Calculated properties

Formula; Space group; Method; Volume per atom [Å^3/atom]; observed
IrPb; Cmcm; PBEsol; 21; IrPb (P63/mmc): volume 19.21 Å³/atom (diffraction)
ScO2; I41/amd; HISS; 14; -